Computed values

[PET-OMat-S (machine-learned potential)] In4GaB3Al2Sb10 (C2): bulk modulus = 51 GPa
[DFT-PBE] CsTlI2 (P-3m1), (10-10) surface, 4.5 Å film: ionization energy = 5.40 eV
[MACE-MPA-0 (machine-learned potential)] YScIn2N4 (R-3m), (11-20) surface, 5.0 Å film: surface energy = 1.74 J/m2
[DFT-r2SCAN] MoNi (P4/nmm): density of states within about 0.2 eV of the Fermi level = 1.208 states/eV per atom, mean Fermi velocity = 2.191 10⁵ m/s
[PET-MAD-S 1.6 (machine-learned potential)] BaPd2As2 (P2/m), neutral interstitial Ba, 30-atom supercell, referenced to the pure elements: formation energy = 1.27 eV
[WC] RuRhGa2 (Fm-3m), (110) surface plane, film 10.6 angstroms in thickness: density of states within about 0.2 eV of the Fermi level = 0.482 states/eV per atom
[PW91] Hg2SSe (P3m1), (11-20) surface plane, film 8.5 angstroms in thickness: electron affinity = 4.51 eV
[PBE+D3(BJ)] Ga2SeS (P3m1), Cd-for-Ga substitution (site 4 of 4), sublattice concentration 1/16: lattice constant a = 3.732 Å, lattice constant c = 15.36 Å, mean distance from the doped site to its 4 nearest neighbours = 2.518 Å, change in volume per atom = 0.049 %
[PW91] PdGa5 (I4/mcm), In-for-Pd substitution, sublattice concentration 1/4 (remark: doubtful): density of states within about 0.4 eV of the Fermi level = 0.298 states/eV per atom
[DFT-PBEsol] GaTe, Bi substituting for Te in a sheet, 1 in 18 (remark: doubtful): net spin moment of the cell = 0.500 μB, largest spin moment on one atom = 0.051 μB
[MACE-MPA-0 (machine-learned potential)] Cu2MnSn (Ama2), (100) surface plane, film 6.4 angstroms in thickness (remark: not the ground state): surface energy = 0.89 J/m2
[MACE-MPA-0+D3(BJ) (machine-learned potential)] Ba3SrNb2O9 (P-3m1): volume = 16.0 Å³/atom; vs observed: Ba3SrNb2O9 (P63/mmc): volume = 16.33 Å³/atom (diffraction)
[DFT-PBEsol] pyrolusite (manganese(IV) oxide): density of states within about 0.4 eV of the Fermi level = 0.273 states/eV per atom, largest spin moment on one atom = 2.162 μB; vs observed: ordered moment = 2.34 μB (for Mn)
[DFT-r2SCAN] MgZnRh4O8 (F-43m): hole mass (harmonic mean over directions) = 2.244 m_e
[DFT-PBE] wurtzite ZnO (P63mc), Cl substituting for O, 1 in 18: theoretical widest gap near the Fermi level = 0.749 eV, theoretical gap between filled and empty levels = 0.000 eV; vs observed: undoped ZnO (wurtzite, P63mc): band gap = 3.37 eV (bulk)
[DFT-PBE] NaHg2, (10-10)-oriented film, ~14 Å thick, outermost Hg replaced by In: density of states within about 0.2 eV of the Fermi level = 0.476 states/eV per atom
[DFT-PBE] Hf3TiCN3 (P4mm), (110) surface plane, film 9.0 angstroms in thickness: mean distance to the nearest neighbour = 2.144 Å, distance between the film's outermost nuclei = 6.977 Å, shortest distance between two atoms = 1.997 Å
[PBE+D4] Ga8Se7S (P3m1), neutral Se vacancy (site 2 of 7), 48-atom cell, from the pure elements (remark: doubtful: it includes the strain energy of another functional's geometry): formation energy = 2.85 eV
[DFT-PBEsol] NbPSe (Immm), (001) surface plane, film 6.2 angstroms in thickness: work function = 4.93 eV
[DFT-PBE] IrPtNi2Si4 (Pm) (remark: doubtful: it includes the strain energy of another functional's geometry): formation energy = -0.57 eV/atom
[DFT (LDA)] MgZnCdO3 (Cm): mean electron effective mass = 0.18 m_e
[AM05] HfTa2C3 (Immm), neutral Ta vacancy, 30-atom supercell, referenced to the pure elements (remark: doubtful: it includes the strain energy of another functional's geometry): formation energy = 5.65 eV
[DFT-PBEsol] Rb2CaH4 (I4/mmm), (001) surface, 14.6 Å film: theoretical smallest direct gap = 3.012 eV
[SevenNet-l3i5 (machine-learned potential)] FeIrCo12 (R-3): shear modulus (Hill average) = 80.21 GPa, Young's modulus (Hill average) = 202.0 GPa, elastic constant C11 = 301.1 GPa, elastic constant C12 = 83.92 GPa, elastic constant C13 = 38.67 GPa, elastic constant C33 = 331.8 GPa